Calculated properties

According to AK13, Ba₄Hf₃ZrO₁₂ (space group P4/mmm, #123) has a mean electronic relative permittivity of 4.262, a long-wavelength refractive index (mean over directions) of 2.064 and a birefringence (extraordinary less ordinary index) of -0.002. At the r2SCAN+D3(BJ) level, InGa₇Se₆S₂ (space group P3m1, #156) shows a hole mass (harmonic mean over directions) of 0.364 m_e. At the GFN1-xTB (tight binding) level, InGa₄As₅ (space group R3m, #160) shows a volume of 24.3 Å³ per atom. According to PET-OMAD-S+D3(BJ) (machine-learned potential), Cd₅Se₃Te₂ (space group Imm2, #44) (-0.8% biaxial strain in the (010) plane) (remark: without LO-TO splitting) has a highest zone-center phonon of 202 cm⁻¹. According to DFT (LDA), HfPdAgAl (space group F-43m, #216) (remark: without LO-TO splitting) has a highest zone-center phonon of 231 cm⁻¹. At the DFT-HSE06 level, PdNi₂Sn₄ (space group R-3m, #166) (at 12 GPa) shows a volume of 17.4 Å³ per atom. According to LAK, Cd₂SrBr₆ (space group P-62m, #189) (remark: doubtful: it includes the strain energy of another functional's geometry) has a formation energy of -1.52 eV per atom. According to DFT-PBEsol, Rb5AuO2Te (space group P4/mmm) has an electron effective mass of 0.92 electron masses. According to PET-MAD-S 1.6 (machine-learned potential), Cd₂Zn₃O₅ (space group Cm, #8) (+1.2% uniaxial strain along [100]) (remark: without LO-TO splitting) has a highest zone-center phonon of 545 cm⁻¹. At the EAM (force field) level, AgPt2Cu (space group Pmmm) shows a lowest optical phonon at the zone centre (negative if imaginary) of 71.01 cm⁻¹. According to DFT (LDA), AgMgSn (space group I4mm) (remark: doubtful) has a density of states within about 0.2 eV of the Fermi level of 0.347 states/eV per atom and a mean Fermi velocity of 10.65 10⁵ m/s. According to DFT-HSE06, epsilon-Ti₂N has a lowest optical phonon at the zone centre (negative if imaginary) of 64.27 cm⁻¹. According to rigid-ion Morse (force field), rutile SnO₂ (+2% biaxial strain in the (100) plane, other dimensions held) has an energy relative to the unstrained cell of 14.07 meV/atom and a mean in-plane stress, positive in tension of 8.988 GPa. At the DFT-PBEsol level, Li₂Al₂Se₃Te (space group C2, #5) shows a transverse speed of sound in a polycrystal of 2.073 km/s and an elastic Debye temperature of 238.0 K. At the SCAN+rVV10 level, MoAs₂ (space group C2/m, #12) shows a density of states within about 0.2 eV of the Fermi level of 0.319 states/eV per atom. At the DFT-HSE06 level, ZrSSe (space group P2₁/m, #11) shows a calculated smallest direct gap of 1.500 eV. According to rVV10, Sb₃InSe₂S₂Te₂ (space group Cm, #8) has a volume of 28.5 Å³ per atom. At the AM05 level, CaMg3C8 (space group Immm) shows an electron effective mass of 0.46 electron masses. According to BEEF-vdW, AuFeO₂ (space group R-3m, #166) has a formation energy of -0.77 eV per atom. At the PET-OMat-S (machine-learned potential) level, ZnAl₂SeS₃ (space group Cm, #8) shows a formation energy of -0.96 eV per atom. According to r2SCAN+SOC, Ca₂PtAu₃ (space group R-3m, #166) has a volume of 20.2 Å³ per atom. According to PET-MAD-S 1.6 (machine-learned potential), AuBe (space group P2₁3, #198) has a volume of 13.0 Å³ per atom. In experiments on AuBe (P213), the volume is 12.71 Å³/atom (diffraction). At the DFT-HSE06 level, Sr₂ScTaO₆ (space group R-3, #148) shows a volume of 13.1 Å³ per atom. According to DFT-HSE06, HfTiZn₂ (space group Fm-3m, #225) has a formation energy of -0.17 eV per atom.